Mn₃O₈ (space group R3̄m) by r2SCAN+U => magnetic moment per atom 0.45 μB/atom
Cs₂TiSb₂S₆ (space group P3̄) by r2SCAN meta-GGA => ε_elec from r2SCAN 7.55
AgFe₂OF₅ (space group Imm2) by HSE06 hybrid DFT => calculated minimum direct energy gap 3.69 eV, theoretical density 4.66 g/cm³
8H-Ba₂CrTaO₆ by r2SCAN+U => heat of formation -3.18 eV/atom
brannerite-type ZnV2O6 (space group C2/m) by r2SCAN meta-GGA => V/N 11.1 A^3/atom [lab value: ZnV2O6 (C2): volume = 11.07 Å³/atom (diffraction)]
LiMnPd₂O₄ (space group Cccm) by HSE06 hybrid DFT => V/N 11.4 A^3/atom
Ca₂EuSbN (space group P4/mmm) by r2SCAN+U => energy of the trivalent state relative to the divalent state 1.09 eV per ion, volume contraction on going from the divalent to the trivalent state 5.2 %
alpha-CoI₂ by r2SCAN+rVV10 => calculated bandgap 1.07 eV
Z-phase CrTaN (space group P4/nmm) by r2SCAN meta-GGA => compression modulus 268 GPa
PdPtS₂ (space group Pmmm), no spin by r2SCAN meta-GGA => compression modulus 125 GPa
BiAlO3 (space group Cm) by G0W0@r2SCAN => calculated difference between the direct and fundamental G0W0 band gaps without excitonic effects 0.56 eV
NbVO₂ (space group R3̄m) by r2SCAN meta-GGA => theoretical density 6.44 g/cm³, energy of cohesion 6.39 eV/atom, density of states at the Fermi level 0.50 per eV per atom